sodium tin sulfide (NaSn₂S₃) in No. 71 was studied in RPBE (remark: on (110)), where its double layer's capacitance in RPBE equals 9.4 μF/cm² and its potential of zero charge in RPBE equals -0.69 V.

Cu7ZnCr8O32 in P-1 was studied in r2SCAN+U, where its energy of formation equals -1.4 eV per atom.

Ag₂HgSiSe₃S in No. 8 was studied in r2SCAN+rVV10, where its volume equals 24 Å³ per atom.

Zr₂(CN₂)N₂ in No. 164 was studied in the study of doping limits (r2SCAN+rVV10, against HSE06's band edges), where its p-type doping limit above the valence-band top equals 0.72 eV and its n-type doping limit below the conduction-band bottom equals -0.09 eV.

the m-hafnium oxide (11-1) surface was studied in r²SCAN, where its semilocal electron affinity equals 2.60 eV and its semilocal ionisation energy equals 7.22 eV. In experiments on HfO2 (phase not stated), the electron affinity is 2.7 eV.

Within PBEsol, beta-YAl3 in R-3m is found to have an energy of formation of -0.5 eV per atom. In the lab, YAl3 (P63/mmc) shows a formation enthalpy of -186 kJ/mol (give or take 0.019, at 298 K, by high-temperature Calvet calorimetry).

columbite-type nickel metavanadate was studied in r2SCAN+U+rVV10, where its energy of formation equals -2.1 eV per atom.

Within r²SCAN, lanthanum nickel silicide (La₃Ni₆Si₂) in No. 229 is found to have a volume of 16 Å³ per atom.

Within r²SCAN, a dilute F solute in ZrNb5C5 in C2/m is found to have a heat of solution of F on C's site of -3.73 eV, a heat of solution of F on C's site at saturation of 1.10 eV and a change of volume by one atom of F on C's site of 3.8 Å³.

Within r²SCAN, the (101) surface of magnesium rhodium silicide (MgRhSi) in No. 62 is found to have a work function of 3.8 eV.

Within r²SCAN, the (0001) surface of praseodymium nickel boride (Pr₃Ni₁₃B₂) in No. 191 is found to have a surface energy of 1.8 J/m².

Within r²SCAN, the (100) surface of iron silicide (Fe₄Si) in No. 87 is found to have a work function of 4.1 eV.

lithium beryllium arsenide (LiBeAs) in No. 129 was studied in HSE06, where its theoretical least direct gap equals 1.92 eV and its theoretical band gap with spin-orbit coupling equals 1.49 eV.

Within DD-r2SCANH with spin-orbit coupling, SrY2Se4 in Pnma is found to have an excess of the least direct gap over the band gap by DD-r2SCANH of 0.00 eV.

Within PBEsol, Hf₂VAl₃ intermetallic in No. 166 is found to have a net moment of 0.0 μB per atom.

Within r2SCAN with independent particles and HSE06's gap, BaGe₂O₅ (barium digermanate) in No. 64 (gap: HSE06, wavelength: 589, thickness: 500) is found to have a spread of the onset of absorption between polarisations of 0.65 eV, an absorption coefficient at 589 nm of 0.00 per μm, a limiting solar efficiency of a film 500 nm thick of 0.0 %, an electronic permittivity by independent particles of 3.57 and a Abbe number of 45.4.

CaLa₂S₄ (calcium lanthanum sulfide) in No. 122 was studied in HSE06, where its theoretical band gap equals 3.0 eV. Experimentally, CaLa2S4 (Th3P4 type, I-43d) has a band gap of 2.7 eV (powder).

Within r²SCAN, ordered ZrSn₀.₂₅Si₁.₇₅ in No. 2 is found to have a volume of 18 Å³ per atom.

Ca on Y's site in CaY2O4 in Fd-3m was studied in the study of a defect (r2SCAN, against HSE06's band edges, with one trapped carrier's self-interaction removed), where its defect's formation energy in mid-gap, under the growth that favours it equals -0.16 eV.

Within r²SCAN, antifluorite dirhodium phosphide is found to have an energy of formation of -0.8 eV per atom.

Within r²SCAN, CaNb₂O₆ (calcium metaniobate) in No. 60 is found to have a shear modulus of 55 GPa and a Young's modulus of 141 GPa.

zirconium niobium selenide (Zr₃NbSe₈) in No. 166 was studied in r²SCAN (remark: the magnetic order is undecided), where its net moment equals 0.0 μB per atom.

The (010) surface of calcium scandium tantalum oxide (Ca₂ScTaO₆) in No. 14 was studied in r²SCAN, where its surface energy equals 1.4 J/m².

CuAs₂O₆ in No. 12 was studied in r2SCAN+U, where its energy of formation equals -1.3 eV per atom.